{"formula": "B2 YZn", "xc": "CHGNet 0.3.0 (machine-learned potential)", "volume [Å³ per atom]": 23, "experimental value": "volume = 22.56 Å³/atom (diffraction)"}
{"formula": "La4SiO8", "sg": "C2/m", "xc": "DFT (r2SCAN)", "volume [Å³ per atom]": 16}
{"formula": "C2N2Se3", "sg": "Pnma", "xc": "rVV10", "volume [Å³ per atom]": 21, "experimental value": "volume = 21.99 Å³/atom (diffraction)"}
{"formula": "Nb2NiAl3", "sg": "R-3m", "xc": "DFT-LDA", "volume [Å³ per atom]": 14}
{"formula": "CoNiCl6", "sg": "R3m", "xc": "rev-vdW-DF2", "volume [Å³ per atom]": 21}
{"formula": "GeBi2S2Te2", "sg": "Imm2", "case": "at 2 gigapascals", "xc": "r²SCAN+rVV10+SOC", "volume [Å³ per atom]": 28}
{"formula": "La4Au3Zn", "sg": "Pmm2", "xc": "HSEsol+SOC", "volume [Å³ per atom]": 27}
{"formula": "AlGa2N3", "sg": "P-3m1", "xc": "r²SCAN+rVV10", "volume [Å³ per atom]": 15}
{"formula": "Ba2Hf13O22", "sg": "Cmce", "xc": "DFT (r2SCAN)", "volume [Å³ per atom]": 13}
{"formula": "C2H6Br2SSe", "sg": "P21/c", "xc": "HSE06+D3(BJ)", "volume [Å³ per atom]": 15, "experimental value": "volume = 14.88 Å³/atom (100 K, diffraction)"}
{"formula": "Cu6SiGe", "sg": "Pmm2", "case": "-3% uniaxial strain along [100]", "xc": "DFT (r2SCAN)", "volume [Å³ per atom]": 12}
{"formula": "PICl6", "sg": "P-421m", "case": "at 8 gigapascals", "xc": "rev-vdW-DF2", "volume [Å³ per atom]": 22}
{"formula": "RuAgF6", "sg": "P-31c", "case": "at 5 gigapascals", "xc": "DFT (r2SCAN)", "volume [Å³ per atom]": 13}
{"formula": "Mg2CuAlS4", "sg": "I-42m", "xc": "PET-OMat-S (machine-learned potential)", "volume [Å³ per atom]": 21}
{"formula": "D019 WIr3", "xc": "MACE-MPA-0 (machine-learned potential)", "volume [Å³ per atom]": 15, "experimental value": "volume = 14.35 Å³/atom (diffraction)"}
{"formula": "V2WRe2", "sg": "R-3m", "xc": "DFT (r2SCAN)", "volume [Å³ per atom]": 14}
{"formula": "Zr5Ge3", "sg": "P63/mcm", "xc": "DFT (PBEsol)", "volume [Å³ per atom]": 19}
{"formula": "HfTaZr2Ge2", "sg": "P4mm", "xc": "hybrid DFT (HSE06)", "volume [Å³ per atom]": 19}
{"formula": "CdZnHfSe4", "sg": "I-4", "xc": "DFT (PBEsol)", "volume [Å³ per atom]": 27}
{"formula": "BaAu", "sg": "Pnma", "xc": "PET-MAD-S 1.6 (machine-learned potential)", "volume [Å³ per atom]": 33, "experimental value": "volume = 32.83 Å³/atom (diffraction)"}
{"formula": "Ag2Li2TiS4", "sg": "I-42m", "case": "+1% strain applied along the [001] axis", "xc": "hybrid DFT (HSE06)", "volume [Å³ per atom]": 21}
{"formula": "YOI", "sg": "R-3m", "xc": "HSE06+D3", "volume [Å³ per atom]": 24}
{"formula": "Sc3InGa2N6", "sg": "Amm2", "xc": "PET-MAD-S 1.6 (machine-learned potential)", "volume [Å³ per atom]": 11}
{"formula": "Rh3CuAl2", "sg": "P3m1", "xc": "hybrid DFT (HSE06)", "volume [Å³ per atom]": 14}
{"formula": "HfSiO4", "sg": "Cmmm", "case": "-2.4% (010) biaxial strain", "xc": "MACE-MPA-0 (machine-learned potential)", "volume [Å³ per atom]": 10, "experimental value": "unstrained HfSiO4 (I41/amd): volume = 10.73 Å³/atom (diffraction)"}
{"formula": "Pt2Si", "sg": "I4/mmm", "case": "-2% uniaxial strain along [110]", "xc": "hybrid DFT (HSE06)", "volume [Å³ per atom]": 15, "experimental value": "unstrained Pt2Si (I4/mmm): volume = 15.49 Å³/atom (diffraction)"}
{"formula": "C14H18Au2Cl4N2", "sg": "C2/m", "case": "+1.5% (001) biaxial strain", "xc": "r²SCAN+D3(BJ)", "volume [Å³ per atom]": 11, "experimental value": "unstrained C14H18Au2Cl4N2 (C2/m): volume = 11.88 Å³/atom (298 K, diffraction)"}
{"formula": "Kr", "sg": "Fm-3m", "case": "at 4 gigapascals", "xc": "CHGNet 0.3.0+D3(BJ) (machine-learned potential)", "volume [Å³ per atom]": 28}
{"formula": "InGaAl8As4Bi6", "sg": "Pm", "xc": "DFT (PBEsol)", "volume [Å³ per atom]": 29}
{"formula": "WPd2NiGe2", "sg": "P-4m2", "xc": "DFT (PBEsol)", "volume [Å³ per atom]": 15}
{"formula": "Mn2Ni2PdCu", "sg": "P4/mmm", "xc": "DFT (r2SCAN)", "volume [Å³ per atom]": 13}
{"formula": "Ni5Au3", "sg": "Cmmm", "xc": "SevenNet-0 (machine-learned potential)", "volume [Å³ per atom]": 14}